DFT results

GLLB-SC gives rhombohedral GaSiSe (space group R-3m) a theoretical GLLB-SC band gap of 1.47 eV.
r²SCANh gives LiLuMo2O8 (space group P2) an enthalpy of formation of -2.54 eV per atom.
r²SCAN+rVV10 gives orthorhombic SrSO4 (space group Cmcm) an enthalpy of formation of -2.46 eV per atom. In the lab, SrSO4 (Pnma) shows a formation enthalpy of -1459 kJ/mol, or -2.52 eV/atom.
PBE predicts that rhombohedral ScTaC2 (space group R-3m) has a net magnetization of 0.00 μB per atom.
r²SCAN+rVV10 predicts that trigonal LiMnGeF7 (space group P3) has a mass per unit volume of 3.99 g/cc and a cohesion energy of 4.42 eV per atom.
r²SCAN+U predicts that monoclinic CsMoBr3 (space group C2/c) has a theoretical E_g^dir of 2.52 eV.
r²SCAN predicts that NaCu(CN)2 (space group P63/mmc) has a mass per unit volume of 2.34 g/cc, a decomposition energy ΔE_d (compound minus competing phases) of 189 meV atom⁻¹ and a cohesion energy of 5.02 eV per atom.
PBE predicts that c-Na3PSe4 has a mass per unit volume of 3.43 g/cc, a decomposition energy ΔE_d (compound minus competing phases) of -12 meV atom⁻¹ and a cohesion energy of 2.91 eV per atom.
r²SCAN+U+rVV10 predicts that tetragonal WOF4 (space group I4) has a net magnetization of 0.00 μB per atom.
PBE predicts that hexagonal Tb3Ta2B10 (space group P6/mmm) has a mass per unit volume of 9.73 g/cc, a decomposition energy ΔE_d (compound minus competing phases) of -23 meV atom⁻¹ and a density of states at the Fermi energy of 0.17 per eV per atom.
r²SCAN+rVV10 gives monoclinic AgHgBr3 (space group Cc) a net magnetization of 0.00 μB per atom.
PBE predicts that Sc3SnB4 (space group P-6m2) has a net magnetization of 0.00 μB per atom.
HSEsol predicts that CdAl2Te4 (space group I-42m) has a V/N of 31.5 Å³ per atom.
r²SCAN+rVV10 predicts that orthorhombic CsPbCl3 (space group Pnma) has an enthalpy of formation of -1.83 eV per atom.
r²SCAN+D4 predicts that monoclinic PtTeCl (space group C2/m) has a V/N of 28.1 Å³ per atom.
r²SCAN predicts that tetragonal CaRhBi (space group I4/mmm) (no spin) has a theoretical energy gap of 0.00 eV.
r²SCAN predicts that hexagonal Y5Pt3 (space group P6_3/mcm) has a V/N of 23.9 Å³ per atom.
PBE+MBD-FI predicts that demicheleite-(Cl) (BiSCl) (scheme: MBD-FI, parts: chains) has a PBE+MBD-FI volume per atom of 26.94 Å³ per atom and a binding energy of chains in PBE+MBD-FI of 227 meV/Å. Experiment gives it a volume of 25.33 Å³/atom (diffraction).
r²SCAN gives CaNi5 (space group P6/mmm) a maximum magnetic moment on an individual atom of 0.62 Bohr magnetons, a spontaneous magnetization of 0.37 T and an absolute spin polarisation at the Fermi level of 69 %.
PBE predicts that CoInO3 (space group R3c) (no spin) has an incompressibility of 169 GPa.
r²SCAN+rVV10 gives rhombohedral TaTe2 (space group R3m) a V/N of 27.6 Å³ per atom. In the lab, TaTe2 (C2/m) shows a volume of 26.32 Å³/atom (diffraction).
r²SCAN gives La2CoMnO6 (space group P21/c) a maximum magnetic moment on an individual atom of 2.66 Bohr magnetons, a spontaneous magnetization of 0.60 T and an energy change from FM to the most stable non-FM ordering of 21 meV per magnetic atom. As measured, La2CoMnO6 (P21/c) has a saturation moment per atom of 0.568 μB (powder, 5 K, vibrating-sample magnetometry at 5 T).
r²SCAN+U+rVV10 gives orthorhombic Sr2Co2O5 (space group Pmc2_1) a V/N of 13.2 Å³ per atom. In experiments on Sr2Co2O5 (Ima2), the volume is 13.36 Å³/atom (diffraction).
r²SCAN+U gives triclinic Fe3Ti5O12 (space group P1) (remark: the magnetic order is undecided) a net magnetization of 0.10 μB per atom.
HSE06 predicts that tetragonal MgBeH4 (space group I-4) has a V/N of 11.3 Å³ per atom.
r²SCAN predicts that rhombohedral NaMn3ZnAs3 (space group R-3m) has a V/N of 19.4 Å³ per atom.
HSE06 gives Ba2AuNbO6 (space group I4/m) an enthalpy of formation of -2.22 eV per atom.
r²SCAN+rVV10 predicts that rhombohedral KCuTi2Se4 (space group R-3m) (remark: the magnetic order is undecided) has a maximum magnetic moment on an individual atom of 0.82 Bohr magnetons, a spontaneous magnetization of 0.00 T, an absolute spin polarisation at the Fermi level of 0.0 % and an energy change from FM to the most stable non-FM ordering of 0.0 meV per magnetic atom.
r²SCAN+U gives orthorhombic NiCr2O4 (space group Imma) a mass per unit volume of 5.22 g/cc and a decomposition energy ΔE_d (compound minus competing phases) of 22 meV atom⁻¹. Experimentally, NiCr2O4 (spinel, Fd-3m) has a density of 5.27 g/cm³.
r²SCAN+rVV10 gives tetragonal Cs4KBr5 (space group I-4m2) a theoretical E_g^dir of 4.57 eV.
r²SCAN+U+rVV10 predicts that scacchite (MnCl2) (space group R-3m) (gap: HSE06, wavelength: 589, thickness: 500) has a theoretical Kane energy E_P of the lowest direct interband transition of 0.00 eV.
r²SCAN predicts that Zr2InC MAX phase has a mass per unit volume of 6.98 g/cc, a cohesion energy of 6.18 eV per atom and a density of states at the Fermi energy of 0.26 per eV per atom. When it is measured, the density is 7.1 g/cm³.